How well do first-principles methods describe GdCo5 (P6/mmm)?

Lattice constant a
- calculated, PBE: 4.93 Å
- calculated, PBEsol: 4.836 Å
- measured: 4.97 Å (hexagonal)
- measured: 4.978 Å (CaZn5 type, X-ray diffraction)
- measured: 4.974 Å (CaCu5 type, polycrystal, X-ray diffraction)

Net moment
- calculated, LAK: 2.548 μB/atom
- calculated, WC: 2.339 μB/atom
- calculated, r2SCAN: 0.123 μB/atom
- calculated, PBE: 2.337 μB/atom
- calculated, SCAN: 2.483 μB/atom
- calculated, LDA: 2.402 μB/atom
- calculated, PBEsol: 2.304 μB/atom
- measured: 0.2 μB (saturation moment per atom)
- measured: 0.217 μB (saturation moment per atom)
- measured: 0.2667 μB (saturation moment per atom, low-temperature magnetization)

Density
- calculated, PBEsol: 9.482 g/cm³
- calculated, PBE: 9.018 g/cm³
- calculated, r2SCAN: 9.02 g/cm³
- measured: 8.828 g/cm³ (CaCu5 type, X-ray density)

Volume
- calculated, SevenNet-0 (machine-learned potential): 13.95 Å³/atom
- calculated, PBEsol: 13.19 Å³/atom
- calculated, MACE-MPA-0 (machine-learned potential): 13.91 Å³/atom
- calculated, r2SCAN: 13.86 Å³/atom
- calculated, PBE: 13.87 Å³/atom
- calculated, PET-OMat-S (machine-learned potential): 13.87 Å³/atom
- measured: 14.16 Å³/atom (diffraction)
- measured: 14.12 Å³/atom (diffraction)

Lattice constant c
- calculated, PBE: 3.954 Å
- calculated, PBEsol: 3.907 Å
- measured: 3.972 Å (300 K)
- measured: 3.989 Å (D2d)
- measured: 3.971 Å
- measured: 3.98 Å